Simulation summary

PtTi4N3 (P63/mmc) by DFT-r2SCAN => compression modulus 258 GPa
Ca2Cu5Co4AuGe4O24 (Fddd, No. 70) by DFT-r2SCAN => calculated bandgap energy 0.08 eV
Au2RuO5 (Pmmm) by DFT-r2SCAN => average volume per atom 13.9 Å³ per atom
Mn9Ir4Pd7 (P4/m, No. 83) by DFT-r2SCAN => modulus of rigidity (G) 83 GPa, tensile modulus 213 GPa
orthorhombic perovskite NdCoO3 by r2SCAN+U => modulus of rigidity (G) 105 GPa, tensile modulus 269 GPa
Cr2P(010) surface (Pnnm, No. 58) by DFT-r2SCAN => surface energy σ 1.65 J/m2
Pd2AuGaO5 (Amm2, No. 38) by DFT-r2SCAN => net spin moment 0.00 Bohr magnetons per atom
CaRuO5 (P21/c) by DFT-r2SCAN => density ρ 3.84 g/cm3, E_hull (compound itself excluded from the hull) 69 meV/atom, cohesive energy (E_coh) 4.72 eV atom⁻¹
Zr2SiSe6 (P21/c) by r2SCAN+rVV10 => density ρ 4.86 g/cm3, E_hull (compound itself excluded from the hull) 5 meV/atom, cohesive energy (E_coh) 4.87 eV atom⁻¹
MgVBe2 (Pmm2, No. 25) by DFT-r2SCAN => formation enthalpy 0.03 eV atom⁻¹
NiMoN2 (P6_3/mmc, No. 194) by DFT-r2SCAN => formation enthalpy -0.16 eV atom⁻¹
Fe7Al (Im-3m, No. 229), double counting: fixed, kelvin: 600 by r2SCAN+DMFT at 600 K with a fixed double counting, paramagnetic => energy gap from paramagnetic DMFT 0.0 eV, maximum persistent local moment μ_loc (one Cartesian component, paramagnetic DMFT) 2.11 μB, maximum root-mean-square z component of the instantaneous local moment in DMFT 2.49 μB
B (R32), no spin by DFT-r2SCAN => average volume per atom 7.5 Å³ per atom; vs experiment: B (R-3m): volume 7.32 Å³/atom (diffraction)
orthorhombic BiSbSe3 (Pnma, No. 62) by r2SCAN+rVV10 => compression modulus 30 GPa
Zn2GeO3 (R3c) by DFT-r2SCAN => density ρ 4.29 g/cm3, E_hull (compound itself excluded from the hull) 125 meV/atom, cohesive energy (E_coh) 4.00 eV atom⁻¹
MnAl3Ge (I4/mmm) by DFT-r2SCAN => average volume per atom 15.6 Å³ per atom